First-principles data

[DFT-PBEsol] AgMg2InO4 (I-42m) (remark: doubtful): hole effective mass mh* harmonically averaged over directions = 2.160 mₑ
[DFT-r2SCAN] SrMgPt₂Al (No. 119), cell parameters taken from CaMgPt₂Al (remark: without LO-TO splitting): highest-frequency Γ mode without LO–TO splitting = 343 1/cm
[MACE-MPA-0 (machine-learned potential)] Rb₂SeCl₄I₂ (No. 87) (remark: without LO-TO splitting): highest-frequency Γ mode without LO–TO splitting = 249 1/cm
[DFT (LDA)] BeZnGe₂N₄ (No. 82) (remark: doubtful: it includes the strain energy of another functional's geometry): formation energy = -0.7 eV/atom
[DFT-PBEsol] LiZrPdGa (No. 216): average electron effective mass = 1.16 mₑ
[BEEF-vdW] Hf₄InSnN₂ (No. 187): density of states within about 0.2 eV of the Fermi energy = 0.399 states/eV per atom
[DFT-r2SCAN] HGaO2 (R-3m), on the lattice of HAlO2: mean nearest-neighbour distance = 1.376 angstrom, mean distance between the gallium site and the 6 closest atoms = 1.943 angstrom
[DFT-r2SCAN] YCu4Ag (F-43m): calculated band gap = 0.0 eV
[DFT-r2SCAN] TiNbMo4 (P-3m1): D_calc = 9.100 g cm⁻³, mean nearest-neighbour distance = 2.725 angstrom, cell parameter a = 4.454 angstrom, cell length c = 5.571 angstrom, mean distance between the titanium site and the 8 closest atoms = 2.751 angstrom
[HSE03] La3Zn2Al (P4/mmm): calculated band gap = 0.0 eV
[r2SCAN+rVV10] Ba₂LaNbO₆ (No. 87), uniaxially strained by -0.8% along [100]: V/N = 16 Å³ per atom; vs expt.: unstrained Ba2LaNbO6 (C2/m): volume 15.61 Å³/atom (300 K, diffraction)
[DFT-PBEsol] Li₂GaVO₄ (No. 82): formation energy = -2.0 eV/atom
[MACE-MPA-0 (machine-learned potential)] ScAgSn (No. 186): formation energy = -0.5 eV/atom
[optB88-vdW] LaPdGaSn (R3m): formation energy = -0.8 eV/atom
[r2SCAN+D3(BJ)] InSbS₃ (No. 36): formation energy = -0.6 eV/atom
[DFT-r2SCAN] GeSi₂ (No. 164), (0001) in-plane biaxial strain of -3%: strain energy = 27.56 meV atom⁻¹, half-trace of the in-plane stress tensor (compression negative) = -7.308 GPa